Within HSE06@PBE, wurtzite ZnO (-0.75% uniaxial strain along [11-20]) is found to have a theoretical band gap of 2.57 eV. Experiment gives unstrained ZnO (P63mc) a band gap of 3.37 eV (powder, 10 K, photoluminescence). Within DFT (PBE), BaSnN₂C₂S₂Cl₂ (Pm) is found to have a theoretical band gap of 2.54 eV. Within DFT (PBE), AuSi₄ (Ccce) (at 5 GPa) is found to have a theoretical band gap of 0.00 eV. Within HSE06@PBE, LiAgNb₂O₆ (R3) (+2.4% biaxial strain in the (0001) plane) is found to have a theoretical band gap of 4.54 eV. Ca3PSb (Pmm2) (-2.25% biaxial strain in the (010) plane, other dimensions held) was studied in r2SCAN+D3(BJ), where its theoretical band gap equals 0.47 eV. Within HSE06@PBE, ordered InP₀.₈As₀.₂ (Cm) is found to have a theoretical band gap of 1.00 eV. In2Ga3P5 (C2) was studied in hybrid DFT (HSE06), where its theoretical band gap equals 1.89 eV. In experiments on Ga0.6In0.4P (alloy, F-43m), the optical gap is 1.85 eV (approximate, 3.5-4 nm film made by ion implantation on GaP(111), optical absorption). Within r2SCAN+D3(BJ), sylvite (KCl) is found to have a theoretical band gap of 5.98 eV. As measured, it has a band gap of 8.5 eV (NaCl type).